Simulation summary

Crystal  Space group  Functional  Volume [Å^3/atom]  observed
SnSi4C5  R3m, no. 160  DFT-PBEsol  11.4  -
NiMgO2  R-3m, no. 166  DFT-PBE  9.4  -
SnGeSi  Cm, no. 8  DFT-PBE  26.3  -
TiGeO4  P21/c  DFT-PBEsol  9.9  -
hcp Cd  -  DFT-PBE  22.7  volume = 21.59 Å³/atom (diffraction)
rock-salt SrO  Fm-3m, no. 225  DFT (LDA)  16.4  volume = 17.19 Å³/atom (298 K, diffraction)
vacancy-ordered double perovskite SnRb2Br6  -  DFT-PBEsol  33.3  -
GaAl3N4  Pm, no. 6  DFT-PBEsol  10.7  -